Calculated properties

compound, symmetry, case, theory, remark, result, lab value
rhombohedral ZnCdW2O6, R32, "biaxial ε_∥ = -3%, (0001) plane", DFT (PBEsol), -, DOS near E_F (about ±0.2 eV) 0.452 states/eV per atom; E_strained − E_unstrained 13.61 meV per atom; mean in-plane stress σ_∥ (positive = tensile) -4.816 GPa, -
HfSnS4, Cmmm, +2% biaxial strain in the (001) plane, PET-OMat-S (machine-learned potential), -, volume per atom 23.9 A^3/atom, -
monoclinic RbNaFeO2, C2/c, -, DFT (r2SCAN), -, maximum local spin moment 3.550 μ_B, -
L12 ScAl3, Pm-3m, on the lattice of ScGa3, PBEsol+SOC, -, DOS near E_F (about ±0.2 eV) 0.308 states/eV per atom, -
cubic SrTiO3, Pm-3m, "-1.5% uniaxial strain along [001], other dimensions held", PET-OMat-S (machine-learned potential), -, E_strained − E_unstrained 2.834 meV per atom; σ_uniaxial (tensile > 0) -5.044 GPa, -
wurtzite HgSe, -, -, PBE+D3(BJ), -, calculated density 7.884 g/cm³; mean nearest-neighbour distance 2.672 Å; a-axis lattice constant 4.362 Å; cell parameter along the c axis 7.146 Å; shortest Hg–X distance (X any atom) 2.672 Å, "HgSe (tiemannite, F-43m): density = 8.266 g/cm³"
HfVMoSi6, P2, -, WC, doubtful: it includes the strain energy of another functional's geometry, ΔE_f -0.51 eV/atom, -
tetragonal Ba3ZrTi2O9, P4mm, -, DFT (PBEsol), -, computed VBM–CBM gap 1.83 eV, -
InFeO3, Pm-3m, on the lattice of LaFeO3, PBE+U, -, DOS near E_F (about ±0.2 eV) 0.263 states/eV per atom; DOS spin polarization near E_F 37.30 %; maximum local spin moment 4.062 μ_B, -
trigonal CdZn2S2Se, P3m1, "biaxial ε_∥ = -1.2%, (0001) plane", Stillinger-Weber (force field), -, E_strained − E_unstrained 2.870 meV per atom; mean in-plane stress σ_∥ (positive = tensile) -1.714 GPa, -
cubic K2AgFeF6, Fm-3m, -, DFT (PBEsol), -, magnetic moment 0.50 μB per atom, -
CuZr, Pm-3m, "+1% uniaxial strain along [110], other dimensions held", DFT (PBE), -, DOS near E_F (about ±0.2 eV) 1.345 states/eV per atom; average electron speed at the Fermi level 3.006 10⁵ m/s, -
hexagonal Zn3B2Ge3C2, P-6m2, -, DFT (PBE), -, volume per atom 13.3 A^3/atom, -
monoclinic Na3Y3Se5S, Cm, under 4 GPa pressure, DFT (PBEsol), -, volume per atom 22.6 A^3/atom, -
trigonal Pb7Sn, P3m1, -, DFT (PBEsol), -, C33 49.04 GPa; C44 7.07 GPa, -
monoclinic Ta4VCN4, Cm, -, DFT (PBE), -, DOS near E_F (about ±0.2 eV) 0.403 states/eV per atom, -
monoclinic W3Mo, P2/m, -, DFT (PBEsol), -, ΔE_f 0.00 eV/atom, -
orthorhombic Ta2WMo2, Fmmm, "biaxial ε_∥ = +3%, (001) plane", DFT (PBEsol), -, computed VBM–CBM gap 0.00 eV, -
tetragonal BaCaNb2O6, P4/mmm, uniaxial [100] strain of +0.75%, DFT (r2SCAN), -, volume per atom 13.3 A^3/atom, -
tetragonal HgZnTe2, P-4m2, "-2.25% [110] uniaxial strain, lateral dimensions fixed", DFT (PBEsol), -, mean nearest-neighbour distance 2.666 Å; min. Zn–1NN distance 2.626 Å; longest Zn–neighbour distance in the first coordination sphere 2.626 Å, -
tetragonal SrCaHfTaO6, I-4, -, MACE-MPA-0 (machine-learned potential), -, volume per atom 13.3 A^3/atom, -
HfSnTe4, I-4, -, DFT (PBE), -, ΔE_f -0.26 eV/atom, -
wurtzite ZnO, P63mc, -, PBE+D3(BJ), without LO-TO splitting, maximum zone-center phonon frequency (no LO-TO splitting) 526 cm⁻¹, "highest zone-centre phonon = 551.7 cm⁻¹ (single crystal, 10 K, inelastic neutron scattering)"
tetragonal K6BiAs, P4/mmm, -, DFT (LDA), -, "C33 22.76 GPa; C44 18.11 GPa; ν_H 0.275; polycrystalline longitudinal elastic wave velocity v_l 3.090 km s⁻¹; speed of sound (shear waves, polycrystal) 1.722 km s⁻¹; Θ_D (elastic) 178.1 K", -